Simulation summary

Formula; Space group; observed; Functional; Remark; Result
LaV₃O₉; C222₁; -; HSE06; -; "calculated least direct gap 4.27 eV; calculated band gap with spin-orbit coupling 4.13 eV"
AgAu₈Ge₂; C2/m; -; r2SCAN; -; "electrons per atom (filled shells, Ag 4d) 9.9; band centre from the Fermi level (filled shells, Ag 4d) -4.54 eV; electrons per atom (filled shells, Au 5d) 9.7; band centre from the Fermi level (filled shells, Au 5d) -4.60 eV; electrons per atom (filled shells, Ge 4s) 1.7; band centre from the Fermi level (filled shells, Ge 4s) -8.47 eV"
Na₂CuFeF₇; Cc; -; HSE06; -; calculated least direct gap 4.04 eV
Ca2PtO4; Cmmm; -; HSE06; -; "calculated least direct gap 3.43 eV; calculated band gap with spin-orbit coupling 3.17 eV; calculated least direct gap with spin-orbit coupling 3.47 eV"
Na3Sc2IrO6; C2/m; -; r2SCAN; -; distance to the next valence band 0.05 eV
Hf₄Ti₂Ge₃C₃; C2/c; -; r2SCAN; -; states at Fermi level with spin-orbit coupling 0.38 per eV per atom
ordered Cs₁.₅K₀.₅Po; P4̄m2; -; r2SCAN+rVV10; -; "hole mass (in the ab plane) 3.9 m_e; hole mass (along c) 1.6 m_e"
YCuSnS₃; Pnma; -; r2SCAN; -; "energy above hull 58 meV/atom; cohesive energy 4.53 eV/atom; density 4.92 g/cm³; formation energy with spin-orbit coupling -1.173 eV/atom"
ZrCo₄Al; F4̄3m; -; r2SCAN; -; "interband ε2 (0.5 eV) 91; interband ε2 (0.75 eV) 58; interband ε2 (1 eV) 53; interband ε2 (1.25 eV) 38; interband ε2 (1.5 eV) 28; interband ε2 (2 eV) 22"
Sc₂CuGe₂; C2/m; -; r2SCAN; -; "resistivity times mean free path along worst axis 34.8 ×10⁻¹⁶ Ω m²; spin polarisation of current 19 %"
LiCaMnCl₅; C2/c; -; r2SCAN+U+rVV10; -; mean spins with what they induce (Mn) 5 μB
Na₂LiCaCl₅; Cmc2₁; -; r2SCAN+rVV10; -; "field gradient Vzz (Li) 0.095 ×10²¹ V/m²; field gradient's asymmetry (Li) 0.64; quadrupole coupling size (Li) 0.092 MHz; highest NQR line (Li) 0.049 MHz; field gradient Vzz (Ca) 0.69 ×10²¹ V/m²; field gradient's asymmetry (Ca) 0.89"
Sr₃Cu₂Al₉; Immm; -; r2SCAN; -; "electrons per atom (filled shells, Cu 3d) 9.7; band centre from the Fermi level (filled shells, Cu 3d) -3.52 eV; electrons per atom (filled shells, Al 3p) 2.5; band centre from the Fermi level (filled shells, Al 3p) -2.76 eV"
MgAg5Ga2; I4/mmm; -; r2SCAN; -; "interband ε2 (0.5 eV) 65; interband ε2 (0.75 eV) 41; interband ε2 (1 eV) 36; interband ε2 (1.25 eV) 27; interband ε2 (1.5 eV) 14; interband ε2 (2 eV) 5.8"
Mg₂Rh₃In₂; R3̄m; -; r2SCAN; metallic, and in good metals electrons carry most of the heat; "bulk over shear modulus 2.50; longitudinal sound speed 4.69 km/s; transverse sound speed 2.40 km/s; mean sound speed 2.68 km/s; Debye temperature 307 K; minimum lattice thermal conductivity 0.78 W/(m K)"
Y₂MnRh₃; R3̄m; -; r2SCAN; -; "states at the Fermi level per eV per atom of its element (Y 4d) 0.46; states at the Fermi level per eV per atom of its element (Mn 3d) 0.47; states at the Fermi level per eV per atom of its element (Rh 4d) 0.40"
RbTiVBr₆; C2/c; -; r2SCAN+U+rVV10; -; "site moments (Ti) 0.92 μB; site moments (V) 2.57 μB"
Ca₄Cu₃Al; Pmm2; -; r2SCAN; -; bulk modulus 38 GPa
Na₃InCr₂S₆; C2/m; -; r2SCAN; -; "nearest neighbours (Cr–S) 2.45 Å; nearest neighbours (In–S) 2.61 Å; nearest neighbours (Na–S) 2.76 Å"
Cr₄Mn₂Zn₃C₃; C2/c; -; r2SCAN; -; states at the Fermi level 0.45 per eV per atom
SrCu2Ga2; I4/mmm; -; r2SCAN; -; "plasma frequency 6.14 eV; rms Fermi velocity 7.85 ×10⁵ m/s; resistivity times mean free path 10.7 ×10⁻¹⁶ Ω m²; lowest plasma frequency 4.68 eV; highest plasma frequency 6.75 eV; resistivity times mean free path along best axis 8.93 ×10⁻¹⁶ Ω m²"
La₂Pt₃AlSn₄; P4̄m2; -; r2SCAN; -; "mean Bader charge (La) 1.60 e; mean Bader charge (Pt) -1.48 e; mean Bader charge (Al) 1.13 e; mean Bader charge (Sn) 0.03 e"
hexagonal Mn₃Sn; P6₃/mmc; bulk modulus 64.5 GPa (hexagonal kagome, antiferromagnetic, single crystal, 300 K, resonant ultrasound spectroscopy); r2SCAN; -; "shear modulus 48.4 GPa; Young's modulus 120 GPa; Poisson ratio 0.24; density 7.13 g/cm³; hydrostatic bulk modulus 76.3 GPa; universal anisotropy index 0.08"
Y₄Pd₃Si; Pmm2; -; r2SCAN; -; "plasma frequency 3.20 eV; rms Fermi velocity 3.67 ×10⁵ m/s; resistivity times mean free path 19.9 ×10⁻¹⁶ Ω m²; lowest plasma frequency 1.87 eV; highest plasma frequency 3.80 eV; resistivity times mean free path along best axis 14.5 ×10⁻¹⁶ Ω m²"